Relaxed structures from a DFT study of interstitial As in MgO (Fm-3m)

They can include metastable forms, forms that only their symmetry keeps from distorting, and reference structures, such as a clean host or a free molecule. Many lattices were held, and may come from another functional.

A supercell with the defect (1 As, 32 Mg and 32 O atoms, charge -1), relaxed in r2SCAN:
65
Lattice="0 8.3859 0 -8.3859 0 0 0 0 8.3859" pbc="T T T"
Mg -2.105 2.148 0
O -0.07 2.176 0.005
Mg -4.143 4.187 0
O -4.116 6.221 0.005
Mg -6.362 2.386 0.072
Mg -3.905 8.315 0.072
O -7.134 7.542 0.846
Mg -8.301 6.376 2.012
Mg -4.181 2.11 2.085
O -2.122 2.134 2.106
Mg -0.033 2.12 2.129
O -8.382 4.208 2.092
O -4.157 4.169 2.106
Mg -2.083 4.208 2.101
Mg -4.171 6.258 2.129
O -2.084 6.295 2.092
Mg -2.097 0.02 2.172
Mg -6.233 0.058 2.245
O -6.294 2.176 2.166
Mg -6.271 4.195 2.172
O -4.116 8.383 2.166
O -0.185 0.157 2.281
O -6.134 6.106 2.281
O -6.281 0.011 4.144
Mg -4.143 0.002 4.201
O -2.122 0.008 4.218
Mg -0.076 0.02 4.193
Mg -6.289 2.148 4.201
O -4.187 2.104 4.191
Mg -2.101 2.114 4.198
O -0.009 2.134 4.218
O -6.283 4.169 4.218
Mg -4.177 4.19 4.198
O -2.092 4.199 4.189
Mg -0.004 4.208 4.179
Mg -6.271 6.215 4.193
O -8.382 6.295 4.18
O -4.157 6.282 4.218
Mg -2.083 6.287 4.18
Mg -6.363 8.315 6.001
O -4.123 0.01 6.219
Mg -2.105 0.002 6.239
O -6.282 2.168 6.219
Mg -6.29 4.186 6.239
O -6.295 6.221 6.211
O -0.071 8.382 6.212
Mg -8.374 2.11 6.278
Mg -4.207 2.084 6.303
O -2.095 2.104 6.284
O -4.187 4.196 6.283
Mg -2.102 4.19 6.273
O -0.01 4.169 6.253
Mg -4.181 6.303 6.278
O -2.122 6.282 6.253
Mg -0.033 6.258 6.267
As -6.108 0.184 8.203
O -0.184 6.107 8.231
Mg -0.149 0.057 8.33
Mg -6.234 6.142 8.329
O -2.048 0.011 8.377
O -4.123 2.169 8.378
O -6.281 4.244 8.377
O -2.122 4.17 8.379
Mg -0.076 4.195 8.367
Mg -2.097 6.215 8.367

A supercell with the defect (1 As, 108 Mg and 108 O atoms, charge -1), relaxed in r2SCAN:
217
Lattice="0 12.5789 0 -12.5789 0 0 0 0 12.5789" pbc="T T T"
Mg -2.132 2.14 0.007
O -0.09 2.194 0.014
O -6.26 4.222 0
Mg -4.196 4.212 0
Mg -0.061 4.249 0.002
O -10.492 4.306 0.01
Mg -6.271 6.287 -0.001
Mg -8.343 8.351 0.006
O -8.288 10.393 0.013
Mg -6.234 10.422 0.002
O -6.176 12.57 0.009
Mg -10.569 2.414 0.086
Mg -8.068 12.494 0.085
O -11.322 11.739 0.84
Mg -12.498 10.564 2.016
O -4.188 0.005 2.115
Mg -2.14 0.018 2.143
Mg -8.383 2.1 2.079
O -6.27 2.105 2.107
Mg -4.197 2.117 2.109
O -2.15 2.148 2.111
Mg -0.042 2.118 2.139
O -8.378 4.213 2.107
Mg -6.282 4.201 2.104
O -4.201 4.21 2.105
Mg -2.113 4.212 2.111
O -0.013 4.223 2.11
O -10.478 6.295 2.115
Mg -8.366 6.286 2.109
O -6.273 6.283 2.105
Mg -4.19 6.293 2.103
O -2.104 6.293 2.104
Mg -0.011 6.303 2.107
Mg -10.466 8.343 2.143
O -8.335 8.333 2.111
O -12.577 8.375 2.094
Mg -6.271 8.37 2.11
O -4.19 8.379 2.104
Mg -2.083 8.4 2.092
Mg -8.364 10.441 2.139
O -6.26 10.47 2.11
Mg -4.18 10.473 2.107
O -2.108 10.485 2.094
Mg -6.234 -0.001 2.157
O -10.495 2.194 2.187
Mg -10.484 4.249 2.158
O -8.288 12.566 2.187
Mg -10.439 0.043 2.286
O -0.207 0.148 2.304
O -10.335 10.276 2.304
O -10.468 0.015 4.247
O -6.256 0.003 4.224
Mg -4.191 0.004 4.219
O -2.153 0.008 4.25
Mg -0.046 0.018 4.237
Mg -10.489 2.14 4.229
O -8.375 2.108 4.206
Mg -6.285 2.108 4.201
O -4.201 2.111 4.207
Mg -2.108 2.109 4.205
O -0.014 2.148 4.247
O -10.48 4.226 4.224
Mg -8.375 4.198 4.201
O -6.284 4.199 4.2
Mg -4.194 4.201 4.2
O -2.108 4.209 4.205
Mg -0.014 4.212 4.21
Mg -10.48 6.293 4.219
O -8.372 6.282 4.206
Mg -6.282 6.289 4.199
O -4.191 6.292 4.199
Mg -2.098 6.299 4.195
O -0.008 6.293 4.2
O -10.475 8.33 4.25
Mg -12.575 8.4 4.179
Mg -8.374 8.375 4.204
O -6.274 8.375 4.204
Mg -4.184 8.385 4.195
O -2.096 8.387 4.193
Mg -10.466 10.437 4.237
O -12.577 10.485 4.205
O -8.335 10.469 4.247
Mg -6.271 10.469 4.209
O -4.19 10.476 4.2
Mg -2.083 10.487 4.179
Mg -8.343 12.573 4.229
Mg -10.481 0.002 6.269
O -8.366 0.003 6.289
Mg -6.271 0.001 6.292
O -4.2 0.003 6.296
Mg -2.123 0.003 6.287
O -0.019 0.005 6.284
O -10.48 2.117 6.29
Mg -8.376 2.107 6.288
O -6.284 2.106 6.291
Mg -4.196 2.106 6.293
O -2.11 2.111 6.298
Mg -0.013 2.117 6.293
Mg -10.482 4.212 6.292
O -8.377 4.199 6.291
Mg -6.286 4.197 6.292
O -4.196 4.201 6.292
Mg -2.103 4.201 6.291
O -0.009 4.209 6.297
O -10.48 6.283 6.296
Mg -8.377 6.287 6.292
O -6.282 6.287 6.292
Mg -4.192 6.291 6.288
O -2.103 6.292 6.287
Mg -0.007 6.293 6.286
Mg -10.48 8.36 6.287
O -8.372 8.373 6.297
Mg -6.282 8.38 6.29
O -4.191 8.38 6.287
Mg -2.099 8.384 6.28
O -0.008 8.379 6.286
O -10.478 10.464 6.284
Mg -8.366 10.47 6.293
O -6.273 10.474 6.297
Mg -4.19 10.476 6.286
O -2.104 10.475 6.286
Mg -0.011 10.472 6.276
Mg -10.484 10.422 8.33
O -10.492 12.57 8.273
Mg -0.061 12.578 8.33
Mg -8.345 0.006 8.35
O -6.26 0.001 8.357
Mg -4.196 0.001 8.367
O -2.128 0.003 8.353
Mg -10.478 2.137 8.35
O -8.376 2.107 8.364
Mg -6.288 2.104 8.385
O -4.195 2.106 8.38
Mg -2.105 2.108 8.382
O -0.011 2.105 8.366
O -10.482 4.222 8.357
Mg -8.379 4.195 8.385
O -6.285 4.198 8.382
Mg -4.196 4.197 8.382
O -2.104 4.199 8.38
Mg -0.008 4.2 8.379
Mg -10.482 6.287 8.367
O -8.377 6.288 8.38
Mg -6.286 6.287 8.382
O -4.196 6.287 8.379
Mg -2.103 6.289 8.378
O -0.009 6.282 8.37
O -10.48 8.355 8.353
Mg -8.375 8.378 8.382
O -6.284 8.379 8.38
Mg -4.194 8.38 8.378
O -2.108 8.375 8.37
Mg -0.014 8.37 8.367
O -8.378 10.472 8.366
Mg -6.283 10.475 8.379
O -4.201 10.474 8.369
Mg -2.113 10.469 8.367
O -0.013 10.469 8.356
Mg -10.568 12.493 10.165
O -8.281 0.003 10.378
Mg -6.254 0.006 10.442
O -10.48 2.201 10.378
Mg -10.478 4.229 10.442
O -0.014 8.332 10.431
Mg -10.489 8.351 10.439
O -10.496 10.392 10.385
O -2.15 10.468 10.431
Mg -2.132 12.573 10.439
O -0.09 12.566 10.385
O -4.193 0.003 10.463
Mg -12.561 2.1 10.479
Mg -8.403 2.08 10.499
O -6.267 2.107 10.473
Mg -4.191 2.107 10.472
O -2.109 2.108 10.471
O -8.376 4.216 10.473
Mg -6.288 4.195 10.475
O -4.195 4.199 10.473
Mg -2.105 4.197 10.471
O -0.011 4.213 10.474
O -10.48 6.29 10.463
Mg -8.376 6.291 10.472
O -6.284 6.288 10.473
Mg -4.196 6.287 10.473
O -2.11 6.282 10.468
Mg -0.013 6.286 10.462
O -8.375 8.373 10.471
Mg -6.285 8.378 10.471
O -4.201 8.373 10.468
Mg -2.108 8.374 10.47
Mg -0.043 10.44 10.461
Mg -8.382 10.501 10.479
O -6.27 10.472 10.474
Mg -4.197 10.47 10.462
As -10.29 0.193 12.386
O -0.208 10.276 12.431
Mg -0.189 0.042 12.536
Mg -10.44 10.294 12.536
Mg -4.172 0.002 12.577
O -2.15 0.015 12.564
Mg -6.254 2.138 12.574
O -4.193 2.117 12.576
O -8.282 2.201 12.576
Mg -8.345 4.229 12.574
O -2.128 4.226 12.576
Mg -10.481 6.311 12.577
O -8.366 6.29 12.576
O -4.2 6.283 12.576
Mg -2.123 6.292 12.576
O -0.019 6.295 12.574
O -10.468 8.332 12.564
O -2.153 8.33 12.571
Mg -0.046 8.343 12.562
O -6.257 8.355 12.576
Mg -4.191 8.36 12.576
Mg -2.14 10.436 12.562
O -4.188 10.464 12.574

A supercell with the defect (1 As, 32 Mg and 32 O atoms, charge -1), relaxed in HSE06 with r2SCAN's correction to the forces for the k-mesh:
65
Lattice="0 8.3936 0 -8.3936 0 0 0 0 8.3936" pbc="T T T"
Mg -2.106 2.153 0
O -0.07 2.177 0.006
Mg -4.144 4.191 0
O -4.121 6.227 0.006
Mg -6.371 2.392 0.075
Mg -3.905 8.32 0.074
O -7.13 7.557 0.838
Mg -8.308 6.382 2.013
Mg -4.186 2.111 2.085
O -2.124 2.136 2.108
Mg -0.036 2.12 2.133
O -8.391 4.21 2.095
O -4.161 4.173 2.108
Mg -2.086 4.212 2.104
Mg -4.178 6.262 2.133
O -2.088 6.3 2.095
Mg -2.098 0.019 2.174
Mg -6.238 0.059 2.248
O -6.301 2.176 2.169
Mg -6.278 4.199 2.174
O -4.121 8.389 2.168
O -0.184 0.152 2.28
O -6.146 6.112 2.282
O -6.288 0.01 4.146
Mg -4.144 0.002 4.204
O -2.122 0.008 4.22
Mg -0.076 0.019 4.195
O -4.191 2.106 4.195
Mg -2.104 2.116 4.202
O -0.01 2.136 4.222
Mg -6.295 2.153 4.204
O -6.289 4.175 4.22
Mg -4.181 4.193 4.202
O -2.095 4.202 4.193
Mg -0.005 4.211 4.184
Mg -6.278 6.221 4.196
O -8.391 6.3 4.185
O -4.161 6.287 4.222
Mg -2.086 6.291 4.183
Mg -6.371 8.32 6.003
O -4.124 0.009 6.223
Mg -2.106 0.002 6.242
O -6.288 2.172 6.223
Mg -6.295 4.191 6.243
O -6.301 6.226 6.219
O -0.07 8.389 6.218
Mg -8.381 2.111 6.285
Mg -4.212 2.085 6.31
O -2.096 2.106 6.289
O -4.191 4.2 6.289
Mg -2.104 4.193 6.279
O -0.01 4.173 6.259
Mg -4.186 6.31 6.284
O -2.124 6.287 6.259
Mg -0.036 6.262 6.276
As -6.107 0.191 8.204
O -0.184 6.114 8.244
Mg -0.149 0.056 8.339
Mg -6.239 6.147 8.337
O -2.048 0.01 8.385
O -4.124 2.173 8.386
O -6.287 4.249 8.385
O -2.122 4.175 8.387
Mg -0.076 4.2 8.376
Mg -2.098 6.221 8.376

A supercell with the defect (1 As, 32 Mg and 32 O atoms, charge -1), relaxed in PBEsol with r2SCAN's correction to the forces for the k-mesh:
65
Lattice="0 8.4158 0 -8.4158 0 0 0 0 8.4158" pbc="T T T"
Mg -2.111 2.157 0
O -0.07 2.183 0.006
Mg -4.156 4.202 0
O -4.131 6.243 0.006
Mg -6.389 2.4 0.077
Mg -3.913 8.34 0.077
O -7.155 7.574 0.844
Mg -8.332 6.398 2.02
Mg -4.198 2.115 2.09
O -2.13 2.141 2.113
Mg -0.034 2.125 2.138
O -8.412 4.222 2.1
O -4.173 4.184 2.113
Mg -2.091 4.222 2.109
Mg -4.189 6.28 2.138
O -2.092 6.317 2.1
Mg -2.103 0.019 2.179
Mg -6.254 0.059 2.25
O -6.318 2.182 2.174
Mg -6.295 4.211 2.179
O -4.131 8.411 2.174
O -0.183 0.153 2.286
O -6.161 6.131 2.286
O -6.304 0.01 4.154
Mg -4.156 0.001 4.215
O -2.128 0.007 4.231
Mg -0.075 0.019 4.206
O -4.204 2.11 4.206
Mg -2.11 2.121 4.214
O -0.009 2.141 4.233
Mg -6.312 2.157 4.215
O -6.306 4.186 4.232
Mg -4.193 4.204 4.213
O -2.101 4.213 4.204
Mg -0.005 4.222 4.195
Mg -6.295 6.238 4.206
O -8.412 6.317 4.196
O -4.173 6.304 4.233
Mg -2.091 6.309 4.195
Mg -6.39 8.34 6.017
O -4.137 0.008 6.241
O -6.305 2.176 6.241
O -6.318 6.243 6.235
O -0.07 8.411 6.235
Mg -2.111 0.001 6.26
Mg -8.403 2.115 6.302
Mg -4.225 2.088 6.329
O -2.103 2.11 6.307
Mg -6.312 4.202 6.26
O -4.204 4.211 6.307
Mg -2.11 4.204 6.297
O -0.009 4.184 6.277
Mg -4.198 6.327 6.302
O -2.13 6.304 6.276
Mg -0.034 6.28 6.292
As -6.118 0.196 8.221
O -0.182 6.131 8.265
O -2.051 0.01 8.407
Mg -0.146 0.058 8.359
O -4.138 2.176 8.409
O -2.128 4.186 8.41
Mg -0.075 4.211 8.398
O -6.303 4.263 8.407
Mg -6.255 6.167 8.358
Mg -2.102 6.239 8.398
